Sc2Zr3Si3C [P63/mcm] by r2SCAN -> volume 17.3 Å³ per atom
delafossite CoPdO2 [R-3m] by PBE -> shear modulus 86 GPa, Young's modulus 225 GPa
GaAl(BO3)2 [R-3] by an optimally tuned hybrid (PBE-based, with a spin-orbit correction) -> calculated excess of the least direct gap over the band gap, by the optimally tuned hybrid 0.00 eV
Li5CuO4 [C2/m] by DD-r2SCANH with spin-orbit coupling -> calculated band gap 3.73 eV
CaPbF4 [I41/amd] by HSE06 -> calculated band gap 6.10 eV
Ca3Cu2O4Cl2 [I4/mmm], double counting: following, kelvin: 600 by PBEsol+DMFT at 600 K, paramagnetic -> lasting local moment by DMFT 0.8 μB, largest instantaneous local moment along one axis by DMFT 0.91 μB
Tl2NiMnO6 [R-3] by r2SCAN+U -> volume 11.1 Å³ per atom
MgAl6P6Te [Cmc21] by r2SCAN -> net moment 0.00 μB per atom
Cr2PtAu [Pmmm] by PBE -> volume 15.1 Å³ per atom
Sr2Co2O5 [Pmc21] by r2SCAN+U+rVV10 -> largest atomic moment 2.83 μB, magnetisation 0.00 T, lead of parallel spins over the best other order -172 meV per magnetic atom [experiment: SrCoO2.5 (Ima2): ordered moment 3.12 μB (for Co, give or take 0.13, the larger of two, on the octahedral site, at 10 K, by neutron diffraction, on a powder)]
FePO4 [C2] by r2SCAN+U -> energy of formation -2.16 eV per atom [experiment: FePO4 (phase not stated): formation enthalpy -299.6 kcal/mol, or -2.165 eV/atom (298 K)]
Cs2AgScCl6 [Fm-3m] by r2SCAN -> energy of formation -2.11 eV per atom